GGA-PBEsol predicts that alpha-Ti has a cell volume per atom of 16.7 Å3/atom. As measured, it has a volume of 17.64 Å³/atom (diffraction).